Pb4SnSeTe4 in R3m
functional: PET-OMat-S (machine-learned potential)
energy of formation: -0.41 eV per atom

GeSi5C6 in P3m1, +3% uniaxial strain along [11-20], other dimensions held
functional: GGA-PBE
mean electron mass: 0.40 electron masses

Mo3Si in Fm-3m
functional: PET-OMat-S (machine-learned potential)
volume: 14.9 Å³ per atom
expt.: Mo3Si (Pm-3n): volume 14.58 Å³/atom (diffraction)

SrFCl in #194
functional: GGA-PBEsol
remark: without LO-TO splitting
top optical phonon: 309 cm⁻¹

Cd4MgTe5 in R3m
functional: PET-MAD-S 1.6 (machine-learned potential)
elastic constant C44: 8.33 GPa
Poisson's ratio (Hill average): 0.378
longitudinal speed of sound in a polycrystal: 3.072 km/s
transverse speed of sound in a polycrystal: 1.360 km/s
elastic Debye temperature: 139.9 K

rhombohedral BiFeO3 in R3c, -1.5% biaxial strain in the (0001) plane
functional: GGA-PBEsol
remark: doubtful
hole mass (harmonic mean over directions): 2.434 m_e

BiVAs2Cl2 in #6, in the LuVAs2Cl2 lattice
functional: PBE+D3(BJ)
mean distance to the nearest neighbour: 2.499 Å
mean distance from the Bi site to its 6 nearest neighbours: 3.013 Å

YCuAl in P-62m
functional: GGA-PBE
density of states within about 0.2 eV of the Fermi level: 0.582 states/eV per atom